Computed values

We ran DFT-PBEsol on the (11-20) surface of RbGeSbBr6 (space group P312) (7.2 Å film) and found that its valence band maximum below the vacuum level is 6.14 eV.
When the (010) surface of Ca₂ZnNAs (space group P2₁/m) (3.8 Å thick film) is calculated with WC, the valence band maximum below the vacuum level is 2.27 eV.
We ran HSEsol on the (010) surface of FrAsH (space group C2/m) (11.5 Å thick film) and found that its valence band maximum below the vacuum level is 2.33 eV.
We ran DFT-PBEsol on the (100) surface of Ag5F3Br2 (space group C2/m) (10.3 Å film) and found that its valence band maximum below the vacuum level is 5.80 eV.
We ran DFT-r2SCAN on the (110) surface of InGeI₃ (space group Cmcm) (4.1 Å thick film) (remark: doubtful: the cell's symmetry or starting geometry may have kept it from a lower structure) and found that its valence band maximum below the vacuum level is 5.99 eV.
We ran DFT-HSE06 on a slab model of the (110) surface of Cs₂In₂As₂S (roughly 12 angstroms thick, using the ordered phase's crystallographic axes) and found that its valence band maximum below the vacuum level is 3.78 eV.
When the (112̄0) surface of PbGeTeO₆ (space group P312) (5.1 Å thick film) is calculated with HISS+SOC, the valence band maximum below the vacuum level is 8.27 eV.
When a 2D sheet of Li₂PtBr₆ (space group P3̄1m) (number of layers: 1) is calculated with HSE12s, the valence band maximum below the vacuum level is 8.06 eV.
When a slab model of the (010) surface of RbAg₂Cl₃ (≈8-Å-thick layer with the outermost Ag substituted by Cu, indices in the ordered crystal's lattice basis) is calculated with HISS, the valence band maximum below the vacuum level is 5.89 eV.
We ran HISS on the (10-10) surface of CdSn3Se4 (space group R-3m) (3.6 Å film) and found that its valence band maximum below the vacuum level is 4.96 eV.
When the (112̄0) surface of Zn₃S₂Se (space group P3m1) (5.8 Å thick film) is calculated with HSE06@PBE, the valence band maximum below the vacuum level is 6.67 eV.
When the (010) surface of dicobalt diphosphate (space group P2₁/c) (14.5 Å thick film) is calculated with DFT-PBEsol (remark: not the ground state), the valence band maximum below the vacuum level is 5.59 eV.
We ran HISS on the (010) surface of Rb₂HOBr (space group P2₁/m) (8.8 Å thick film) and found that its valence band maximum below the vacuum level is 6.45 eV.
When the (001) surface of titanium(IV) oxide (space group Pnma) (4.5 Å thick film) is calculated with WC, the valence band maximum below the vacuum level is 6.28 eV. When TiO2 (P42/mnm) is measured, the ionisation energy is 7.36 eV (single crystal, (001) face, photoelectron spectroscopy).
We ran rVV10 on a 2D sheet of VPt₃S₃Se₅ (space group Cm) (number of layers: 1) (remark: doubtful) and found that its valence band maximum below the vacuum level is 5.39 eV.
We ran HSEsol on the (112̄0) surface of KTlI₂ (space group R3̄m) (7.4 Å thick film) and found that its valence band maximum below the vacuum level is 5.57 eV.